Computed values

## TaSnS2Se2 [No. 6]
r2SCAN+D3(BJ) results
lattice parameter a: 5.955 Å
lattice constant b: 3.611 Å
unit-cell edge length c: 6.649 Å
density: 6.061 g/cm3
average nearest-neighbor distance ⟨dNN⟩: 2.525 Å
cell angle beta (conventional cell): 91.16 deg

## HfZrTiN3 [No. 156], vanadium incorporated on the Zr sublattice, substituted fraction x = 1/4
DFT-PBE results
remark: doubtful: it includes the strain energy of another functional's geometry
energy of substitution: 1.7 eV

## Cd2AsBr [P3m1], (11-20) surface, 9.0 Å film
DFT-PBE results
surface energy: 0.1 J m⁻²

## Na2PtH4 [No. 139]
DFT-PBE results
remark: doubtful
harmonic mean of the directional hole effective masses: 2.777 m₀

## SnSiO4 [No. 47]
DFT-PBEsol results
volume per atom: 10 Å^3/atom

## Ga2AlAs3 [No. 44], (010) slab, 18.1 Å thick film
HSE06@PBE results
calculated min. direct gap: 1.942 eV

## YAl2 [No. 227], neutral Y vacancy, supercell size: 24 atoms
DFT-r2SCAN results
average outward movement of the atoms coordinating the defect site: 0.005 Å
maximum displacement of a host atom from its unrelaxed position: 0.223 Å

## perovskite Sc3AlN, Zn incorporated on the Al sublattice, substituted fraction x = 1/7
DFT-PBEsol results
lattice parameter a: 4.373 Å
avg. dopant–NN distance (12 neighbors): 3.081 Å
change in average atomic volume: -0.171 %

## thortveitite-type Cd2V2O7, (110) slab, 16.6 Å thick film
PBE0 results
calculated electronic band gap: 4.8 eV

## GeSi3 [No. 10]
GLLB-SC results
calculated min. direct gap: 0.967 eV

## PdNiGe [No. 156], (11-20) slab, 4.1 Å thick film
DFT-PBE results
DOS within ~0.2 eV of EF: 0.994 states/eV per atom

## ZrHf2TaNbN5 [No. 44]
PET-MAD-S 1.6 (machine-learned potential) results
remark: doubtful: the cell and its end members may not have kept one structure
formation energy referenced to the Imm2 phases of ZrHf2Nb2N5 and ZrHf2Ta2N5: -0.424 meV/atom

## GeSn3Si2N8 [No. 6]
MACE-MPA-0 (machine-learned potential) results
longitudinal sound speed in the polycrystalline material: 6.407 km/s
vt (polycrystal): 3.097 km/s
Debye temperature from elastic constants: 429.3 K

## Ag2NiSn [No. 31], (100) slab, 4.6 Å thick film
DFT-r2SCAN results
WF: 4.3 eV

## Hg3Zn3Se3Te2S [No. 157], neutral Se vacancy, 36-atom cell, μi = μi(pure element)
MACE-MPA-0 (machine-learned potential) results
formation energy E_f: 1.3 eV

## LaCu2Si2 [I4/mmm], (100) surface, 4.1 Å film
DFT-PBEsol results
WF: 3.8 eV

## Y2O3 [No. 60], (010) slab, 5.8 Å thick film
DFT-PBE results
electron affinity χ: 2.7 eV
measured: Y2O3 (Ia-3): electron affinity = 1.84 eV

## ZnSiAsBi [No. 160], (11-20) slab, 6.2 Å thick film
PET-OMAD-S (machine-learned potential) results
surface energy: 0.5 J m⁻²

## LiCoF4 [No. 14], (010) slab, 4.8 Å thick film
PBE+U results
remark: not the ground state
electron affinity χ: 6.8 eV

## CoSn2 [No. 140], (101) slab, 8.2 Å thick film
DFT-PBEsol results
WF: 4.4 eV

## TiB [Pnma]
DFT-PBEsol results
lattice parameter a: 6.061 Å
lattice constant b: 3.034 Å
unit-cell edge length c: 4.529 Å
density: 4.680 g/cm3
average nearest-neighbor distance ⟨dNN⟩: 2.070 Å
shortest interatomic distance d_min: 1.804 Å
measured: a = 6.14, c = 4.57 Å (polycrystal, Debye-Scherrer X-ray powder diffraction, on the paper's own axes), density = 4.5 g/cm³

## Cd2HgSeTe2 [P3m1]
HSEsol results
calculated electronic band gap: 0.6 eV

## BaSi [Cmcm], (001) surface, 22.5 Å film
DFT (LDA) results
surface energy: 0.7 J m⁻²

## Pb2ZrTiO6 [P4mm], neutral Zr interstitial, 30-atom cell
DFT-HSE06 results
calculated largest Eg near the Fermi energy: 1.843 eV
calculated HOMO-LUMO gap: 0.447 eV

## Li2O [Fm-3m], (111) surface, 13.2 Å film
PBE+D3(BJ) results
ionization potential: 3.9 eV

## TiAg3 [No. 221], (111) slab, 4.7 Å thick film
DFT (LDA) results
net magnetization: 0.3 μB/atom

## AuAgIn [No. 160]
DFT (LDA) results
volume per atom: 18 Å^3/atom

## Li8SeS3 [No. 221]
DFT-PBE results
static dielectric constant κ: 8

## In2GaP3 [I-4m2], (100) surface, 8.1 Å film
r2SCAN+D3(BJ) results
ionization potential: 5.4 eV

## HfO2 [No. 137], neutral Hf vacancy, (001) biaxial strain ε = +2.25%, 24-atom cell, Hf-rich limit
DFT (LDA) results
formation energy E_f: 17.3 eV

## In2TeSe [No. 160], ultrathin sheet, 3 ML
PET-MAD-S 1.6+D3(BJ) (machine-learned potential) results
cleavage energy Ecl: 0.3 J m⁻²

## Li3Cl2I [No. 139]
PET-OMAD-S (machine-learned potential) results
softest optical mode frequency at q = 0 (negative if unstable): -103.5 cm⁻¹